First-principles data

SbNS in P21/c by rVV10 (remark: doubtful: the result may have an error that comes from the set-up or the analysis) -> lowest Γ-point phonon frequency excluding acoustic modes (imaginary reported as negative) -55.63 1/cm
LaSbO4 in I41/a by r2SCAN+D3(BJ)-ATM -> E_form -2.56 eV/atom
monoclinic Tl₂HgTe₂ in P2₁/m by PBEsol -> average volume per atom 31.4 Å^3/atom
monoclinic Mg₄ZnSSeTe₃ in Cm by TM -> calculated Eg (direct) 1.813 eV
tetragonal BaRhCoAs₂ in I-4m2 by PET-OMat-S (machine-learned potential) -> lowest Γ-point phonon frequency excluding acoustic modes (imaginary reported as negative) 76.90 1/cm
orthorhombic BaCaAu₄Si₄ in Cmmm by r2SCAN -> average volume per atom 20.1 Å^3/atom
Si4GeC3 in P-43m, +1.6% biaxial strain in the (001) plane, other dimensions held by PET-MAD-S 1.6 (machine-learned potential) -> strain energy 7.392 meV per atom, mean biaxial stress (tension positive) 5.779 GPa
Hf4CN3 in P-3m1 by r2SCAN -> average volume per atom 11.9 Å^3/atom
In2Al3P2Sb3 in R3m, at 0.5 GPa by r2SCAN -> average volume per atom 27.6 Å^3/atom
rhombohedral HfS₂ in R-3m by LDA -> average volume per atom 21.4 Å^3/atom
tetragonal Hf₂Au₃Li in P4mm by r2SCAN+D3(BJ) -> E_form -0.44 eV/atom
orthorhombic BaCaPd₂O₆ in Amm2 by r2SCAN+D3(BJ) -> average volume per atom 12.3 Å^3/atom
orthorhombic Sr₂CdO₃ in Immm by HSE06 -> electron band mass 0.39 m_e
Hf2HgI2Br2 in C2/m by HSE06 (remark: doubtful: it relaxed to a cell whose proportions differ from the given one's by over 8%) -> E_form -0.95 eV/atom
CsNa2Bi in Pmmn by TPSS (remark: doubtful: it includes the strain energy of another functional's geometry) -> E_form -0.40 eV/atom
wurtzite InN in P6₃mc, (10-10) in-plane biaxial strain of -3% by HSE06 -> calculated Eg (direct) 0.729 eV; vs measured: unstrained InN (P63mc): band gap 0.7 eV (photoluminescence)
tetragonal In₂AlAsSb₂ in I-4m2, (001) in-plane biaxial strain of +3% by r2SCAN -> lowest Γ-point phonon frequency excluding acoustic modes (imaginary reported as negative) 51.23 1/cm, average lattice thermal conductivity at 300 K 14.40 W m-1 K-1, κL (⊥ c, 300 K) 16.43 W m-1 K-1, Tr(κL)/3 at 300 K with zero isotopic mass variance 14.49 W m-1 K-1
cubic Mg₂LuAg in F-43m, in the unit cell of Mg₂LaAg by optPBE-vdW -> density of states within about 0.2 eV of the Fermi energy 0.739 states/eV per atom, average band velocity magnitude at EF 5.338 10⁵ m/s
LuPt3B in P4mm by PBEsol -> lowest Γ-point phonon frequency excluding acoustic modes (imaginary reported as negative) 65.33 1/cm
La2GaSbTe6 in Cm by rVV10 -> calculated Eg (direct) 0.480 eV
tetragonal Lu₂GaAl₂N₅ in I-4m2 by HSE06 -> calculated Eg (direct) 2.953 eV
tetragonal Ir₂ZnZr in I4/mmm by LDA -> density of states within about 0.4 eV of the Fermi energy 0.260 states/eV per atom
tetragonal ordered Hf₀.₂Zr₀.₈ in I4/m by HSEsol -> lowest Γ-point phonon frequency excluding acoustic modes (imaginary reported as negative) 88.28 1/cm
monoclinic Na₂SnCd₂Te₄ in C2/m by r2SCAN+SOC -> average volume per atom 32.6 Å^3/atom